DFT results

When NbTaW₂ (No. 123) is calculated with DFT (PBEsol), the resistivity times mean free path, ρλ (mean over directions) is 6.725 10⁻¹⁶ Ω m², the resistivity times mean free path, ρλ (in the basal plane) is 6.783 10⁻¹⁶ Ω m², the resistivity times mean free path, ρλ (along c) is 6.612 10⁻¹⁶ Ω m², the Poisson's ratio (Hill average) is 0.353, the longitudinal speed of sound in a polycrystal is 4.782 km/s and the transverse speed of sound in a polycrystal is 2.280 km/s.
When alpha-titanium (No. 194) is calculated with DFT-LDA, the lowest optical phonon at the zone centre (negative if imaginary) is 107.3 cm⁻¹.
We ran DFT (PBEsol) on tetragonal BaO2 (I4/mmm) (remark: doubtful) and found that its lattice constant c is 6.752 Å. Experiment gives it c = 6.841 Å (CaC2 type).
When BaSr₂Hg₃ (No. 164) is calculated with DFT (PBEsol), the bulk modulus is 31 GPa.
When dizirconium silicide (No. 140) is calculated with DFT (PBEsol), the resistivity times mean free path, ρλ (along c) is 12.35 10⁻¹⁶ Ω m².
When MgZnSSe (P3m1) (at 3 GPa) is calculated with MS2, the hole mass (harmonic mean over directions) is 0.581 m_e.
We ran DFT (PBEsol) on Sc₄SeN₃ (No. 221) and found that its volume is 13.3 Å³ per atom.
When zinc monoselenide is calculated with DFT (PBEsol), the volume is 22.4 Å³ per atom. Experimentally, ZnSe (F-43m) has a volume of 22.76 Å³/atom (diffraction).
We ran PET-MAD-S 1.6 (machine-learned potential) on antifluorite Li2Se (Fm-3m) (+2% uniaxial strain along [111]) and found that its volume is 18.1 Å³ per atom. When unstrained Li2Se (Fm-3m) is measured, the volume is 18.05 Å³/atom (diffraction).
We ran DFT (PBEsol) on HfPtSi (No. 216) (biaxial ε_∥ = +1.5%, (111) plane) and found that its longitudinal speed of sound in a polycrystal is 4.603 km/s, its transverse speed of sound in a polycrystal is 2.388 km/s and its elastic Debye temperature is 299.3 K.
We ran DFT (PBEsol) on Fe₃Ag (No. 221) and found that its density of states within about 0.4 eV of the Fermi level is 0.983 states/eV per atom, its spin polarisation near the Fermi level is -51.96 %, its shear modulus (Hill average) is 61.89 GPa, its Young's modulus (Hill average) is 166.5 GPa, its highest zone-centre vibration of the computed cell is 278.7 cm⁻¹ and its largest spin moment on one atom is 2.506 μB.
When c-boron nitride (biaxial ε_∥ = -2%, (111) plane) is calculated with GW (G₀W₀@PBEsol), the calculated smallest direct gap is 10.66 eV. As measured, BN (hexagonal (layered), P63/mmc) has a smallest direct gap of 6.42 eV (film, 300 K, photocurrent excitation spectroscopy).